With MS-B86bl, we obtain for 2H-niobium diselenide (space group P6₃/mmc) (+3% uniaxial strain along [1-100]) a density of states within about 0.2 eV of the Fermi level of 0.929 states/eV per atom.
Calculations on brownmillerite Sr2In2O5 (space group Ima2) (-1.5% uniaxial strain along [010]) with r2SCAN yield a mean electron mass of 0.32 electron masses.
Calculations on HgMg₃TeSe₃ (space group Ima2) with PBEsol yield a theoretical band gap of 0.95 eV.
With SOGGA, we obtain for CuBa₂B₂O₆ (space group R-3m) a density of states within about 0.4 eV of the Fermi level of 0.203 states/eV per atom, a spin polarisation near the Fermi level of -85.77 % and a largest spin moment on one atom of 0.648 μB.
Experiment gives unstrained ZnSnSb2 (chalcopyrite, I-42d) a band gap of 0.4 eV. Calculations on ZnSnSb2 (space group I-42d) (-3% biaxial strain in the (110) plane, other dimensions held) with HSE06 yield a theoretical smallest direct gap of 0.701 eV, an energy relative to the unstrained cell of 21.87 meV/atom and a mean in-plane stress, positive in tension of -3.929 GPa.
With r2SCAN, we obtain for Li₃SbTe₄ (space group Cmmm) an energy of formation of -0.58 eV per atom.
With HSE06, we obtain for Bi₂Sr₂O₂Se₃ (space group C2/m) (+3% biaxial strain in the (001) plane) a theoretical smallest direct gap of 1.723 eV, an energy relative to the unstrained cell of 11.41 meV/atom and a mean in-plane stress, positive in tension of 2.223 GPa.
With BEEF-vdW, we obtain for Al₄CdCaGe₂ (space group R-3m) a density of states within about 0.2 eV of the Fermi level of 0.226 states/eV per atom.
Calculations on IrSrBa₂Se₆ (space group Fm-3m) with r2SCAN yield a lattice constant a of 10.62 Å, a density of 5.696 g/cm³ and a mean distance to the nearest neighbour of 2.755 Å.
When BaZrO3 (cubic perovskite, Pm-3m) is measured, the smallest direct gap is 4.89 eV (UV-visible transmittance). Calculations on BZO (space group I4/mcm) with HSE06 yield a theoretical smallest direct gap of 4.812 eV and a median energy of the optical transitions of 9.909 eV.
With PET-OMAD-S (machine-learned potential), we obtain for AgCuCoSn (space group Pmmm) (+3% shear strain between [010] and [100]) a lowest optical phonon at the zone centre (negative if imaginary) of 84.74 cm⁻¹.
With v2-sregTM, we obtain for In₂Ir₂Ca (space group I4/mmm) (+3% uniaxial strain along [001], other dimensions held) a density of states within about 0.2 eV of the Fermi level of 0.465 states/eV per atom.